Simulation summary

At the LDA level, orthorhombic NbW$_2$Mo$_9$ (space group Immm) shows an electronic density of states near the Fermi level (within about 0.4 eV) of 0.596 states/eV per atom. According to PBEsol, rhombohedral Zn$_5$Se$_4$Te (space group R3m) (remark: without LO-TO splitting) has a highest optical phonon frequency at Γ of 238 cm-1. At the MACE-MPA-0+D3(BJ) (machine-learned potential) level, Sn5PbSiO8 (space group Imm2) shows a formation energy per atom of -1.77 eV atom⁻¹. At the PBEsol level, monoclinic Ba$_5$MgS$_6$ (space group C2/m) shows a K$_0$ of 47 GPa. At the optB88-vdW level, monoclinic MgSiN$_2$ (space group Cm) shows a computed energy band gap of 2.63 eV. As measured, MgSiN2 (Pna21) has a band gap of 5.6 eV (X-ray emission and absorption). At the MS-B86bl level, Ba2RuH6 (space group Fm-3m) shows a computed energy band gap of 2.29 eV. According to HISS, InTe-II (uniaxial [111] strain of -3%) has a computed energy band gap of 0.00 eV. As measured, unstrained InTe (tetragonal TlSe-type, I4/mcm) has a band gap of 0.4 eV (77 K, scanning tunnelling spectroscopy). At the HSE06 level, cubic NaRa$_2$O$_6$I (space group Fm$\bar{3}$m) (remark: without LO-TO splitting) shows a highest optical phonon frequency at Γ of 727 cm-1. According to PBEsol, monoclinic TaNbPt$_2$Pd$_8$ (space group C2/m) has an atomic volume of 15.0 Å^3/atom. At the HSE06 level, orthorhombic W$_2$IrRh (space group Cmmm) shows an electronic density of states near the Fermi level (within about 0.2 eV) of 0.325 states/eV per atom and an average electron speed at the Fermi level of 9.353 10⁵ m/s. According to r2SCAN, tetragonal Au$_2$CdGeTe$_4$ (space group I$\bar{4}$) has a ρ$_{calc}$ of 7.154 g/cm^3, a nearest-neighbor distance averaged over all atoms of 2.698 Å, a cell length a of 6.325 Å, a lattice parameter c of 12.64 Å and an average nearest-neighbor distance around Au (CN = 4) of 2.735 Å. At the LDA level, cubic MgTiRhGa (space group F$\bar{4}$3m) shows a lowest optical phonon frequency at Γ (imaginary shown as negative) of 174.9 cm-1, an orientationally averaged electronic relative permittivity ε$_r$,∞ of 23.22, a n$_∞$ (orientational average) of 4.819 and a double refraction (n$_e$ − n$_o$) of 0.000. According to optPBE-vdW, tetragonal Hf$_3$Cu (space group P4/mmm) has an electronic density of states near the Fermi level (within about 0.2 eV) of 0.856 states/eV per atom and an average electron speed at the Fermi level of 2.691 10⁵ m/s. At the Stillinger-Weber (force field) level, Cd3Hg2S4Te (space group Imm2) (at 2 GPa) (remark: without LO-TO splitting) shows a highest optical phonon frequency at Γ of 384 cm-1. According to WC, Ca4BiSeSI (space group I-4m2) has a formation energy per atom of -1.59 eV atom⁻¹. According to EAM (force field), TaMo2Pt (space group Ama2) has a K$_0$ of 245 GPa.